How well do first-principles methods describe Nd3TiSb5 (P63/mcm)?

Volume: expt.: 26.08 Å³/atom (295 K, diffraction) | calculated: r2SCAN+rVV10 26.53 Å³/atom; r²SCAN 26.95 Å³/atom